Simulation summary

At the MACE-MPA-0 (machine-learned potential) level, ordered NiP0.5As0.5 (space group Amm2) (ordering with Amm2 symmetry, 50% of pairs unlike) shows a volume of 13.6 Å³ per atom.

At the GGA-PBE level, Ti3C2Si MAX phase ((0001)-plane biaxial strain: -1.6%) shows a volume of 11.8 Å³ per atom. Experimentally, unstrained Ti3C2Si (P63/mmc) has a volume of 12.06 Å³/atom (diffraction).

At the PBE+D3(BJ) level, ordered In0.75Ga0.25Se0.5S0.5 (space group P3m1) ((0001)-plane biaxial strain: +3%) shows a volume of 27.4 Å³ per atom.

At the GGA-PBE level, Pr2MoN2O2 (space group P-6m2) (pressurized to 2.5 GPa) shows a volume of 14.3 Å³ per atom.

According to GGA-PBE, ordered Cd0.5Zn0.5Se (space group P-4m2) has a volume of 26.5 Å³ per atom.

At the SevenNet-0 (machine-learned potential) level, MoWAl2N4 (space group P3m1) (-1.5% uniaxial strain along [0001]) shows a volume of 11.6 Å³ per atom.

At the GGA-PBEsol level, Ta2NbWMo2 (space group Cmm2) ((100)-plane biaxial strain: -1%) shows a volume of 16.2 Å³ per atom.

According to PET-MAD-S 1.6 (machine-learned potential), CsKAgScCl6 (space group P4/nmm) has a volume of 28.0 Å³ per atom.

According to PBE+D3(BJ), SnZnO2 (space group P4mm) (pressurized to 1 GPa) has a volume of 16.4 Å³ per atom.

At the GGA-PBEsol level, TiZr2SiO8 (space group I-4) shows a volume of 10.2 Å³ per atom.

According to GGA-PBEsol, InAs ((001)-plane biaxial strain: -3%) has a volume of 27.5 Å³ per atom. Experiment gives unstrained InAs (F-43m) a volume of 27.79 Å³/atom (diffraction).

According to PET-OMAD-S+D3(BJ) (machine-learned potential), ordered In0.4Ga0.6P0.6As0.4 (space group Cm) ((100)-plane biaxial strain: -2.25%) has a volume of 21.8 Å³ per atom.

At the GGA-PBEsol level, bromargyrite (AgBr) (initial space group P21/m) shows a volume of 22.8 Å³ per atom. Experimentally, AgBr (Fm-3m) has a volume of 24.04 Å³/atom (diffraction).

At the GFN1-xTB (tight binding) level, Mo3ReS5Se3 (space group Pm) (+2% uniaxial strain along [010]) (remark: doubtful: it relaxed to a cell whose proportions differ from the given one's by over 8%) shows a volume of 18.7 Å³ per atom.

According to MACE-MPA-0 (machine-learned potential), Co2RuSi (space group Fm-3m) has a volume of 11.9 Å³ per atom.

According to PET-OMat-S (machine-learned potential), NaYbSe2 (space group R-3m) has a volume of 25.2 Å³ per atom. In the lab, NaYbSe2 (R-3m) shows a volume of 24.67 Å³/atom (298 K, diffraction).

According to GGA-PBEsol, Al6PNAs4 (space group Pmm2) has a volume of 19.9 Å³ per atom.

At the SevenNet-0 (machine-learned potential) level, Cu2TlSe2O10 (space group C2/m) (remark: doubtful: it relaxed to a cell whose proportions differ from the given one's by over 8%) shows a volume of 17.0 Å³ per atom.

According to non-SCC DFTB (tight binding), SiO2 (space group P212121) has a volume of 13.5 Å³ per atom. Experimentally, SiO2 (P212121) has a volume of 15.57 Å³/atom (diffraction).

According to rev-vdW-DF2, MgSn3O4 (space group P4mm) has a volume of 17.9 Å³ per atom.

According to CHGNet 0.3.0 (machine-learned potential), Y3AlO6 (space group R3) (-1.6% biaxial strain in the (0001) plane) has a volume of 12.7 Å³ per atom.

According to GGA-PBE, ordered AlP0.5Sb0.5 (space group P-4m2) has a volume of 25.1 Å³ per atom.

At the GGA-PBEsol level, ordered K0.5Na0.5I (space group R-3m) ((0001)-plane biaxial strain: +1.5%) shows a volume of 38.1 Å³ per atom.

According to GGA-PBE, Mg4ZnSe5 (space group C2/m) has a volume of 20.6 Å³ per atom.

At the GGA-PBEsol level, Cu2NiSn (space group Amm2) (uniaxial strain ε = +1.2% along [010]) shows a volume of 13.3 Å³ per atom. When unstrained Cu2NiSn (Fm-3m) is measured, the volume is 13.26 Å³/atom (diffraction).

At the GGA-PBEsol level, KTlI2 (space group P-3m1) shows a volume of 42.3 Å³ per atom.

According to GGA-PBEsol, TbAu2In (space group Fm-3m) has a volume of 20.5 Å³ per atom. Experimentally, it has a volume of 20.65 Å³/atom (diffraction).

According to MACE-MPA-0 (machine-learned potential), ordered Si2.5Ge0.5C2 (space group P3m1) (pressurized to 16 GPa) has a volume of 11.2 Å³ per atom.

According to PET-OMat-S (machine-learned potential), GeSi2N4 (space group P21/m) ((100)-plane biaxial strain: +1%) has a volume of 11.4 Å³ per atom.

According to GGA-PBEsol, MnFe2Ni9 (space group P4/mmm) ((001)-plane biaxial strain: -1%) has a volume of 10.6 Å³ per atom.

At the PET-OMAD-S (machine-learned potential) level, Hf6CN3 (space group Pm) ((100)-plane biaxial strain: +1.5%) shows a volume of 14.1 Å³ per atom.

According to GFN1-xTB (tight binding), PbSi4C7 (space group P-6) (pressurized to 1 GPa) has a volume of 14.0 Å³ per atom.